Simulation summary

Ir2PtNi (#119), +1.5% equibiaxial strain in (001) by rMS-RPBEl → density of states within about 0.2 eV of the Fermi energy 1.171 states/eV per atom, Fermi-surface average of v_F 3.361 10⁵ m/s, energy difference ΔE with respect to the unstrained lattice 9.294 meV/atom, average in-plane stress (σ_xx + σ_yy)/2 (tensile > 0) 7.050 GPa
HfFeIrIn (#216) by MACE-MPA-0 (machine-learned potential) → formation energy per atom -0.38 eV/atom
BaTeF6 (#12) by DFT (PBEsol) → elastic Debye temperature θ_D 215.1 K
Na2PdS2 (#71) by DFT (PBEsol) → K_0 43 GPa
Co2NbSi2 (#139), biaxially strained by +2.4% in the (100) plane, cell otherwise fixed by DFT (r2SCAN) → average nearest-neighbor distance 2.348 Å, minimum distance from Si to its nearest neighbors 2.226 Å, maximum first-shell Si–neighbour separation r_max 2.379 Å
Cs2BaPtO4 (#119) by DFT (PBEsol) (remark: without LO-TO splitting) → maximum zone-center phonon frequency (no LO-TO splitting) 681 cm^-1
PtNiGeSi (#25), at 7.5 GPa by DFT (PBEsol) → mean atomic volume 13.1 A^3/atom
Sn3O4 (P21/c), -1% uniaxial strain along [001] by r²SCAN+rVV10 → energy difference ΔE with respect to the unstrained lattice 0.496 meV/atom, uniaxial tensile stress (negative in compression) -0.937 GPa
NaScTiPbO6 (#146) by DFT (r2SCAN) → mean atomic volume 12.1 A^3/atom
NaLiNb2S4 (#164) by DFT-LDA → static k value 13.4
In2Bi2Se5 (#164), -1.5% equibiaxial strain in (0001) by DFT-LDA → computed band gap 0.00 eV
PtSn3S8 (#166) by PET-MAD-S 1.6 (machine-learned potential) → formation energy per atom -0.51 eV/atom
CsCu3O2 (#164) by PET-MAD-S 1.6+D3(BJ) (machine-learned potential) → mean phonon thermal conductivity κ_ph at a temperature of 300 K 1.572 W/m-K, phonon thermal conductivity perpendicular to the c-axis at 300 K 1.939 W/m-K, lattice thermal conductivity κ_L along c at 300 K 0.838 W/m-K, directionally averaged lattice thermal conductivity at 300 K without isotope scattering 1.582 W/m-K
CrGe2 (#139) by DFT-LDA → formation energy per atom 0.03 eV/atom
Au3Cu5 (Cmmm), +1.2% biaxial strain in the (001) plane by DFT (PBEsol) (remark: without LO-TO splitting) → maximum zone-center phonon frequency (no LO-TO splitting) 209 cm^-1
CsNa2BiBr6 (#146), -2.4% equibiaxial strain in (0001) by DFT (r2SCAN) → mean atomic volume 34.6 A^3/atom
wurtzite aluminum arsenide (#186), uniaxial strain ε = +2.4% along [0001] by AM05 → energy difference ΔE with respect to the unstrained lattice 5.266 meV/atom, uniaxial tensile stress (negative in compression) 3.081 GPa
LaInTe (#129) by DFT (PBEsol) → formation energy per atom -1.01 eV/atom
Ge2As2Te5 (P-3m1), -2.4% biaxial strain in the (10-10) plane, other dimensions held by rVV10 (remark: doubtful: the gap is so narrow that the bands may be crossed or inverted) → computed direct band gap 0.209 eV
Fe4Ga3Ge (#123) by SevenNet-l3i5 (machine-learned potential) → Voigt–Reuss–Hill shear modulus 58.41 GPa, E_VRH 152.7 GPa, elastic constant C11 182.8 GPa, elastic constant C12 113.3 GPa, elastic constant C13 114.0 GPa, elastic constant C33 149.8 GPa
CuLuS2 (R-3m) by hybrid DFT (HSE06) → computed band gap 2.22 eV
PNO2H6 (#12) by HSE06+D3(BJ) → computed band gap 0.00 eV
La2InTe (#63) by DFT (PBEsol) → K_0 56 GPa
Al7PAs4Sb2 (#160) by PET-MAD-S 1.6 (machine-learned potential) → elastic constant C44 33.08 GPa, polycrystalline Poisson's ratio ν (Hill average) 0.262, hardness (Vickers, empirical estimate) 5.422 GPa, speed of sound (longitudinal, polycrystalline) 5.469 km/s, polycrystalline transverse sound velocity 3.108 km/s, elastic Debye temperature θ_D 354.9 K
Al2In2PAsSb2 (#8), uniaxial strain ε = -1.5% along [100] by BEEF-vdW → mean atomic volume 29.0 A^3/atom
sulfur (#63) by DFT-LDA → computed band gap 1.35 eV; vs experiment: S (native sulfur, Fddd): band gap = 2.6 eV (approximate)
zircon scandium vanadate by DFT (r2SCAN) → ρ 3.777 g cm⁻³, average nearest-neighbor distance 1.773 Å, a 6.780 Å, lattice constant c 6.117 Å, Sc-site bond length averaged over the 8 nearest neighbours 2.246 Å; vs experiment: density = 3600 kg/m³, a = 6.78, c = 6.135 Å (powder)
CaYCuGa (#216) by HSEsol (remark: without LO-TO splitting) → maximum zone-center phonon frequency (no LO-TO splitting) 209 cm^-1
Sc2CdO4 (#160) by hybrid DFT (HSE06) → mean atomic volume 13.4 A^3/atom
HfTa3Pd2Si4 (#8) by DFT (r2SCAN) → average nearest-neighbor distance around Hf (CN = 15) 2.992 Å, average nearest-neighbor distance around Ta (CN = 15) 2.982 Å
CaSnWO6 (#149) by DFT-LDA → K_0 108 GPa
BaSr2CaSe4 (#65), +0.75% equibiaxial strain in (010) by TPSSh → computed direct band gap 2.755 eV